Simulation summary

- monoclinic Sr3CoRuO6 [C2/c, #15]: PBE+U largest on-site spin moment 2.720 μB
- ZrTi5N6 [C2/m], -1% biaxial strain in the (001) plane: GFN1-xTB (tight binding) V/N 9 Å³ per atom
- Mn2Co3Ni3 [P-4m2], +1% uniaxial strain along [001]: DFT-PBE strain averaged over the two transverse directions -0.330 %
- orthorhombic KBiZr2O6 [Pmm2, #25]: RPBE (remark: doubtful: it includes the strain energy of another functional's geometry) E_f -2.4 eV atom⁻¹
- hexagonal gallium(III) nitride (GaN) [P6_3/mmc, #194]: DFT-PBE (remark: without LO-TO splitting) top zone-centre optical mode 571 cm-1; vs experiment: GaN (F-43m): highest zone-centre phonon = 552 cm⁻¹
- PbCdTe2 [I4/mcm]: DFT-PBE (remark: doubtful: the gap is so narrow that the bands may be inverted) me* 0.10 m₀
- monoclinic ZrPtAs2Cl2 [P2/m, #10], at p = 3 GPa: r2SCAN+D3(BJ) V/N 21 Å³ per atom
- tetragonal Cu2CdSnTe4 [I-42m, #121]: DFT-PBE V/N 32 Å³ per atom
- trigonal VSnSe4 [P-3m1, #164], +2% [11-20] uniaxial strain: DFT-PBEsol density of electronic states g(E) within roughly 0.4 eV on either side of the Fermi level 0.499 states/eV per atom, DOS spin polarization near EF 70.62 %, largest on-site spin moment 1.301 μB
- tetragonal CoPtAgAl [P4mm, #99]: vdW-DF-C09 magnetic moment 0.3 μ_B/atom
- orthorhombic Ni4SiGe3 [Pmn2_1, #31]: DFT (LDA) unit-cell parameter a 3.365 angstrom, cell parameter along the b axis 10.49 angstrom, lattice constant c 5.637 angstrom, calculated density 8.024 g/cm^3, mean distance to the closest neighbouring atom 2.286 angstrom, shortest center-to-vertex distance in the Ni coordination polyhedron 2.240 angstrom
- hexagonal NbMoN2 [P-6m2, #187], at p = 7.5 GPa: DFT-PBEsol density of electronic states g(E) within roughly 0.2 eV on either side of the Fermi level 0.375 states/eV per atom